At the DFT-PBE level, AlScO₃ (space group #8) shows a ΔEf of -3.1 eV/atom.
According to HSE06@PBE, a sheet of PbSe has a calculated min. direct gap of 1.587 eV.
At the DFT-PBEsol level, Al₂YScO₆ (space group #121) shows a ΔEf of -3.3 eV/atom.
According to DFT-PBEsol, MgAg2 (space group Cmcm) (at 4 GPa) has a unit cell dimension a of 8.678 Å, a lattice parameter b of 4.862 Å, a c of 4.700 Å, a crystal density of 8.040 g/cm^3, a mean nearest-neighbour (NN) spacing of 2.781 Å and a smallest first-neighbour distance of magnesium of 2.781 Å.
According to DFT-r2SCAN, Cu2AgSn (space group Fm-3m) (+0.75% biaxial strain in the (001) plane) has a crystal density of 9.350 g/cm^3, a mean nearest-neighbour (NN) spacing of 2.733 Å, a smallest first-neighbour distance of silver of 2.733 Å, a longest Ag–X distance (X = first-shell neighbor) of 2.733 Å and a lattice strain Δd/d0 of the (001) planes of -1.215 %.
According to vdW-DF-cx, BaSrF4 (space group P4/nmm) (remark: without LO-TO splitting) has a highest-frequency Γ mode without LO–TO splitting of 358 cm-1.
At the DFT-r2SCAN level, AlB2-type ScB₂ (at 6 GPa) shows an atomic volume of 10 A^3/atom. Experimentally, ScB2 (P6/mmm) at ambient pressure has a volume of 10.08 Å³/atom (diffraction).
According to DFT-r2SCAN, rhombohedral perovskite RbGeI₃ has an electron effective mass m* of 0.27 m0.